Compound & Space group & Functional & Result & observed \\
\hline
hafnium platinum telluride (Hf$_{2}$PtTe$_{6}$) & No. 164 & rVV10 & lowest zone-center optical phonon frequency (negative if imaginary) 19.69 cm-1 & - \\
NbAs & I41md & rev-vdW-DF2 & mean atomic volume 17.5 Å3/atom & volume = 17.39 Å³/atom (diffraction) \\